Calculated properties

PET-OMat-S (machine-learned potential) run on Cu6P3As (space group R-3m) finished: softest optical mode frequency at q = 0 (negative if unstable) = 19.51 cm-1
r²SCAN run on trigonal ordered AlP₀.₅As₀.₅ (space group P3m1, #156), ε_biax = +0.75% in the (0001) plane finished: volume = 21.9 A^3/atom
r²SCAN run on tetragonal ordered Sn₀.₅Ge₀.₅C₃ (space group P-42m, #111) finished: calculated minimum direct energy gap = 1.119 eV
r²SCAN run on β-GaSe (space group P63/mmc), +2.4% biaxial strain in the (0001) plane finished: hole eff. mass (directional harmonic avg.) = 0.200 mₑ [expt.: unstrained GaSe (hexagonal, P63/mmc): hole mass = 0.2 m_e (along c)]
HSEsol run on molybdenum diselenide (MoSe₂), 2D sheet finished: ionization energy = 5.83 eV
PBEsol run on tetragonal PZT 50/50 (Pb₂ZrTiO₆) (space group I4mm, #107), ε_biax = -2.4% in the (001) plane finished: volume = 13.4 A^3/atom
r²SCAN run on tetragonal HfZrTiN₃ (space group I4mm, #107) finished: DOS near E_F (about ±0.2 eV) = 0.335 states/eV per atom
r²SCAN run on cubic cesium hexafluoroaluminate (space group Fm-3m, #225), uniaxial ε_[111] = +2%, ε_⊥ = 0 finished: softest optical mode frequency at q = 0 (negative if unstable) = -33.54 cm-1, direction-averaged optical dielectric constant = 2.186, orientationally averaged refractive index in the long-wavelength limit = 1.479, n_e − n_o = -0.002
PBE run on rock-salt silver chloride, +1.6% [001] uniaxial strain (remark: without LO-TO splitting) finished: highest-frequency Γ mode without LO–TO splitting = 100 cm-1 [expt.: unstrained AgCl (Fm-3m): highest zone-centre phonon = 105 cm⁻¹ (290 K, far-infrared reflection)]
r²SCAN run on orthorhombic RuCoPtSi₆ (space group Imm2, #44) (remark: doubtful: it relaxed to a cell whose proportions differ from the given one's by over 8%) finished: volume = 14.2 A^3/atom
GFN1-xTB (tight binding) run on W3MoS8 (space group Imm2), +4.5% shear strain between [001] and [010] finished: calculated minimum direct energy gap = 1.608 eV [expt.: Mo0.25W0.75S2 (alloy, P63/mmc): optical gap = 1.9 eV (1 layer, reflectance contrast at room temperature)]
MACE-MPA-0 (machine-learned potential) run on monoclinic ordered Mg₀.₂₅Zn₀.₇₅O (space group Pc, #7) finished: volume = 12.4 A^3/atom
PBE run on monoclinic Zr₈CN₇ (space group C2/m, #12), +1.2% [100] uniaxial strain finished: DOS near E_F (about ±0.4 eV) = 0.314 states/eV per atom, elastic strain energy = 1.780 meV/atom, σ_uniaxial (tensile > 0) = 4.058 GPa
HSE06@PBE run on rhombohedral RbLaS₂ (space group R-3m, #166) finished: calculated minimum direct energy gap = 3.820 eV
PBE run on tetragonal CuGaBTe₄ (space group I-4, #82), -3% [001] uniaxial strain finished: DOS near E_F (about ±0.2 eV) = 0.418 states/eV per atom, elastic strain energy = 3.321 meV/atom, σ_uniaxial (tensile > 0) = -1.253 GPa
PET-OMat-S (machine-learned potential) run on monoclinic Mo₂TiCrN₄ (space group P2/m, #10) finished: E_f = -0.66 eV/atom